DFT results

| crystal | space group | case | method | average volume per atom [A^3/atom] | observed |
|---|---|---|---|---|---|
| MnPdPt2Ni4 | Pmm2 | - | PBE | 13.1 | - |
| beta-quartz germanium oxide | - | 6 GPa | PBE | 15.7 | GeO2 (P42/mnm) at ambient pressure: volume = 9.20 Å³/atom (diffraction) |